Calculated properties

orthorhombic PtFe3B2 (Fmm2, No. 42) | PET-OMat-S (machine-learned potential) | ΔHf: -0.18 eV atom⁻¹
monoclinic ScGa5N6 (Cm, No. 8) | vdW-DF-C09 | volume per atom: 12.1 Å³/atom
rock-salt AgBr (Fm-3m, No. 225), at 4 GPa | r²SCAN | volume per atom: 22.5 Å³/atom [lab value: AgBr (Fm-3m) at ambient pressure: volume 24.07 Å³/atom (diffraction)]
BN (F-43m), +3% biaxial strain in the (111) plane | GGA-PBE | static dielectric constant κ: 7.3 [lab value: unstrained BN (zincblende, F-43m): static permittivity 7.1]
rhombohedral ordered In2S1.5Se1.5 (R32, No. 155), -3.6% biaxial strain in the (10-10) plane, other dimensions held | GGA-PBE (remark: without LO-TO splitting) | top zone-centre optical mode: 310 cm^-1
monoclinic Sn2Si4C3Ge3 (Cm, No. 8), +2.4% biaxial strain in the (010) plane, other dimensions held | r²SCAN | avg. NN distance rNN: 2.117 Å | min. C–1NN distance: 1.928 Å | distance from C to its farthest first-shell neighbor: 2.356 Å
trigonal ZrTe2 (P-3m1, No. 164), +1% biaxial strain in the (0001) plane | PBE+D3(BJ) | volume per atom: 28.8 Å³/atom
wurtzite GaAs | HSE | calculated Eg (direct): 1.271 eV [lab value: GaAs (sphalerite, F-43m): band gap 1.43 eV (at Γ)]
rhombohedral Ga3InB4O12 (R32, No. 155), -2.4% biaxial strain in the (0001) plane | GGA-PBE | calculated Eg (direct): 2.834 eV
trigonal PtSn2S2Se4 (P3m1, No. 156) | optB88-vdW | calculated VBM–CBM gap: 0.00 eV
trigonal Cu2FI (P3m1, No. 156) | SevenNet-0 (machine-learned potential) (remark: doubtful: it relaxed to a cell whose proportions differ from the given one's by over 8%; without LO-TO splitting) | top zone-centre optical mode: 317 cm^-1
tetragonal Zn2CdS2Se (I-4m2, No. 119), +1% uniaxial strain along [100] | GGA-PBEsol | volume per atom: 22.1 Å³/atom
3C-SiC (F-43m), +1.2% uniaxial strain along [001] | HSE06@PBE | calculated VBM–CBM gap: 2.17 eV [lab value: unstrained SiC (3C, F-43m): band gap 2.3 eV (indirect)]
marcasite-type OsP2, -2% uniaxial strain along [100] | GW (G₀W₀@PBE) (remark: doubtful: the step to a band edge, which was taken from another method's bands, may not hold here) | calculated VBM–CBM gap: 1.02 eV [lab value: unstrained OsP2 (Pnnm): band gap 1.13 eV (powder, 298 K, diffuse reflectance)]
hexagonal Ni6ScAsP3 (P-6m2, No. 187), +1.2% uniaxial strain along [0001] | rev-vdW-DF2 | volume per atom: 12.5 Å³/atom
rhombohedral TaLaO2Se2 (R-3m, No. 166) | SevenNet-l3i5 (machine-learned potential) | ΔHf: -1.71 eV atom⁻¹
orthorhombic NbV2TiO8 (Cmm2, No. 35), -2% uniaxial strain along [001] | GGA-PBEsol | DOS within ~0.4 eV of EF: 0.393 states/eV per atom | spin polarisation of the electronic states near the Fermi level: 77.29 % | largest atomic spin magnetic moment: 1.028 μB | strain-induced change in total energy: 4.028 meV/atom | uniaxial stress (tension positive): -6.168 GPa
orthorhombic Fe2OSe (Cmmm, No. 65), +1% biaxial strain in the (001) plane | optB86b-vdW+U | largest atomic spin magnetic moment: 3.498 μB
monoclinic Pd2PtCoSi4 (Pm, No. 6) | PET-OMat-S (machine-learned potential) | K0: 160 GPa
orthorhombic ordered PbS0.2Se0.8 (Immm, No. 71) | PET-MAD-S 1.6 (machine-learned potential) | ΔHf: -0.69 eV atom⁻¹
α-SnO (P4/nmm, No. 129), +1.2% biaxial strain in the (001) plane | PBE+D3(BJ) | relative change in the (001) interplanar spacing: -0.809 %
hexagonal ordered GaSe0.5S0.5 (P-6m2, No. 187), -2.4% uniaxial strain along [11-20], other dimensions held | PBE+D3(BJ) | avg. NN distance rNN: 2.403 Å | min. Ga–1NN distance: 2.363 Å | distance from Ga to its farthest first-shell neighbor: 2.453 Å
hexagonal GaP | GGA-PBEsol | calculated VBM–CBM gap: 1.27 eV [lab value: GaP (P63mc): band gap 2.19 eV (nanostructure, film, 10 K, photoluminescence excitation)]
monoclinic SnGe4SeTe4 (Cm, No. 8), -2% biaxial strain in the (100) plane | r2SCAN+rVV10 | me*: 0.19 m₀
rhombohedral TaAsI (R3m, No. 160), at 1 GPa | PBE+D3(BJ) (remark: doubtful: the average over energy may be far from the value at the Fermi level itself, and can even change the other way) | DOS within ~0.2 eV of EF: 0.510 states/eV per atom
tetragonal SnPbH4 (P4/nmm, No. 129) | rVV10 | ΔHf: 0.38 eV atom⁻¹
BiSb3Se6, ultrathin sheet | optB88-vdW | E_vac − E_CBM: 5.25 eV
rhombohedral MnPdBa3O6 (R-3c, No. 167) | PBE+U | magnetic moment: 0.46 Bohr magnetons per atom
LiInTe2 (R3m) | LAK (remark: doubtful: it includes the strain energy of another functional's geometry) | ΔHf: -0.70 eV atom⁻¹
trigonal ordered CdS0.75Se0.25 (P3m1, No. 156), -0.5% biaxial strain in the (0001) plane | GGA-PBE (remark: without LO-TO splitting) | top zone-centre optical mode: 280 cm^-1
SrAlSn (P-6m2), on the lattice of SrAlGe | r²SCAN (remark: without LO-TO splitting) | top zone-centre optical mode: 424 cm^-1
VOBr, ultrathin sheet | r2SCAN+rVV10 | magnetic moment: 0.67 Bohr magnetons per atom